Formula	Symmetry	Case	Method	Remark	Result	measured
orthorhombic YFeO3	Pnma	-	r2SCAN+D3	-	volume 11 Å³ per atom	volume 11.19 Å³/atom (diffraction)
cubic GaV4Se8	-	-	HSE06+D3	-	E_form -1.0 eV per atom	-
zircon DyVO4	-	-	r2SCAN+rVV10	-	length of lattice vector a 7.095 angstrom; lattice parameter c 6.258 angstrom	a = 7.12, c = 6.29 Å (powder XRD)
Na2ZnGe2S6	Cc	-	DFT-PBE	it relaxed far from the starting structure	theoretical smallest direct band-gap energy E_g,dir 2.20 eV	band gap 3.25 eV
weissbergite (TlSbS2)	P-1	-	r2SCAN-L	-	theoretical smallest direct band-gap energy E_g,dir 1.66 eV	smallest direct gap 1.69 eV (300 K, reflectivity)
CuMnO2	C2/m	on the r2SCAN+U structure	LAK	-	theoretical bandgap 0.8 eV	-
half-Heusler MnNiSb	-	-	BEEF-vdW	-	length of lattice vector a 5.964 angstrom	a = 5.904 Å (half-Heusler)
Na2Ga2GeS6	Fdd2	-	rev-vdW-DF2	-	volume 24 Å³ per atom	volume 23.31 Å³/atom (293 K, diffraction)
BaFe12O19	P63/mmc	-	r2SCANh	-	theoretical bandgap 2.2 eV	-
D019 YAl3	P63/mmc	-	DFT-HSE06	-	length of lattice vector a 6.215 angstrom; lattice parameter c 4.695 angstrom	a = 6.276, c = 4.582 Å
hcp CrH	-	-	rev-vdW-DF2	-	orientation-averaged shear modulus G 161 GPa; Young's modulus of a randomly oriented polycrystal 400 GPa; isotropic transverse contraction ratio 0.240; c11 442 GPa; c12 173 GPa; c13 149 GPa	-
rock-salt EuSe	Fm-3m	-	revPBE+D3	-	c33 140 GPa; c44 21.7 GPa; c66 21.7 GPa	C44 22.8 GPa (cubic, 77 K)
B3 AlAs	-	-	vdW-DF3-opt2	-	E_form -0.5 eV per atom	formation enthalpy -0.603 eV/atom (298 K)
Cr2(SO4)3	R-3	-	revPBE+D3	D3 may have made this false	theoretical bandgap 1.9 eV	-
Bi3(TeO6)(BO3)	P63	-	r2SCAN0	-	theoretical bandgap 5.1 eV	-
LaCoGe3	I4mm	-	revPBE	-	E_form -0.6 eV per atom	-